DFT results

Al₂GaInP₄ in Cm, biaxially strained by -4.5% in the (001) plane, cell otherwise fixed
functional: DFT-PBEsol
CBM effective mass: 0.32 m_0

Cu₂NPPb in P4/mmm, pressure: 6 GPa
functional: DFT-PBE
volume change: -6.456 %

Ag₈CsLuSb₄ in C2/m
functional: DFT-r2SCAN
formation enthalpy: -0.14 eV per atom

GdCu5 in P6/mmm, -1% biaxial strain in the (0001) plane
functional: MACE-MPA-0 (machine-learned potential)
average in-plane stress (tensile positive): -1.862 GPa

Ga₄O₁₀SiSn in Amm2, in the Al₄SnSiO₁₀ lattice
functional: DFT-PBEsol
lowest zone-centre optic mode frequency (negative when imaginary): 51.91 cm-1

AsGa₃NP in P3m1, biaxially strained by +1.2% in the (11-20) plane
functional: DFT-PBEsol
strain perpendicular to the (11-20) plane: -0.897 %

ferroelectric lithium metatantalate, biaxially strained by +2.4% in the (0001) plane
functional: DFT-PBE
lowest zone-centre optic mode frequency (negative when imaginary): 125.0 cm-1
average high-frequency dielectric constant: 5.060
orientationally averaged refractive index in the long-wavelength limit: 2.249
ne − no: -0.017
experiment: unstrained LiTaO3 (R3c): electronic permittivity = 4.73 (single crystal, at 500 nm, in the basal plane, square of index near 500 nm, not long-wavelength limit), size of the birefringence = 0.006 (single crystal, at 589 nm); unstrained LiTaO3 (trigonal, R3c): refractive index = 2.176 (at 633 nm)

O₄TiW in Pmn2₁, biaxially strained by -2% in the (001) plane
functional: DFT-PBEsol
density of states within about 0.4 eV of the Fermi energy: 0.414 states/eV per atom
strain-induced change in total energy: 8.246 meV/atom
average in-plane stress (tensile positive): -5.860 GPa

AlGaO₃ in R3c
functional: HSE06@PBE
calculated band gap: 5.68 eV
experiment: AlGaO3 (alloy, R-3c): band gap = 6.45 eV (film, XPS energy-loss onset)

O₆Pb₂SSe in Pm, biaxially strained by +2% in the (010) plane, cell otherwise fixed
functional: HSE06@PBE
calculated band gap: 4.08 eV

Hf₂N₅Nb₂Zr in R3m, uniaxial strain ∥ [11-20]: +3.6%, transverse dimensions constant
functional: DFT-PBEsol
density of states within about 0.2 eV of the Fermi energy: 0.346 states/eV per atom
strain-induced change in total energy: 20.23 meV/atom
applied uniaxial stress (σ > 0 for tension): 15.84 GPa

Li₂O₃Sb₂Te₃ in R3, -3% uniaxial deformation along [0001]
functional: PET-OMat-S (machine-learned potential)
mean atomic volume: 21.2 Å^3/atom

Ga₂GeTe₄ in R-3m, pressure: 4.5 GPa
functional: DFT (LDA)
mean atomic volume: 23.7 Å^3/atom

ordered WS₁.₂₅Se₀.₇₅ in Pm
functional: PBE+D3(BJ)
remark: doubtful
CBM effective mass: 0.47 m_0

PbCdS2O6 in Pm
functional: DFT-PBEsol
avg. NN distance at the S site (3 neighbors): 1.549 Å

WTe2, sheet
functional: DFT-PBE
electron affinity: 3.59 eV

GeNi₆Si₅ in Pmm2, biaxially strained by -1.2% in the (001) plane
functional: PET-OMat-S (machine-learned potential)
mean atomic volume: 11.7 Å^3/atom

BiCl₂N₂Sb in Cmmm
functional: RPBE
formation enthalpy: 0.39 eV per atom

CoPt₂Si₄Ti in Pm
functional: DFT-PBE
minimum first-shell coordination distance d_min of Co: 2.328 Å
d_max from Co to its first coordination shell: 2.441 Å

MoS₂Se₂W in Pm, biaxially strained by +2% in the (001) plane
functional: rev-vdW-DF2
remark: doubtful: it includes the strain energy of another functional's geometry
strain-induced change in total energy: 0.697 meV/atom

Ge₁₁Si in P3m1
functional: PET-OMAD-S (machine-learned potential)
lowest zone-centre optic mode frequency (negative when imaginary): 39.59 cm-1

Al₂BN₃, 2D form
functional: HSE06@PBE
calculated minimum direct energy gap: 4.377 eV

B₈FeMo in C2/m
functional: DFT-PBE
avg. NN distance at the Mo site (12 neighbors): 2.257 Å

Mg₄O₈SiSn in F-43m, biaxially strained by +1.5% in the (001) plane
functional: DFT-PBE
mean atomic volume: 10.9 Å^3/atom

Zn4S3Se in P3m1
functional: DFT-PBE
CBM effective mass: 0.15 m_0

MoSSe in P3m1
functional: optB88-vdW
lowest zone-centre optic mode frequency (negative when imaginary): 139.9 cm-1

BrClI₄Rb₂Sn in I4mm
functional: DFT-r2SCAN
remark: doubtful
harmonic average of the effective mass of holes over crystal directions: 0.838 m_0

pseudocubic cadmium indium selenide
functional: DFT-PBEsol
remark: doubtful
average high-frequency dielectric constant: 8.173
orientationally averaged refractive index in the long-wavelength limit: 2.859

Co₂Si₃Y₃ in Cmcm
functional: DFT-PBE
mean atomic volume: 18.2 Å^3/atom

CsRbClI in P4mm, -3.6% biaxial strain in the (001) plane
functional: DFT-PBEsol
strain perpendicular to the (001) plane: 4.626 %

WMoSe4 in P-6m2, -1% biaxial strain in the (0001) plane
functional: GLLB-SC
CBM effective mass: 0.52 m_0

MoO₈V₃ in C2/m, biaxially strained by -1.5% in the (001) plane
functional: DFT-PBEsol
density of states within about 0.4 eV of the Fermi energy: 0.616 states/eV per atom
spin polarisation of the electronic states near the Fermi level: 23.79 %
maximum local spin moment: 0.703 Bohr magnetons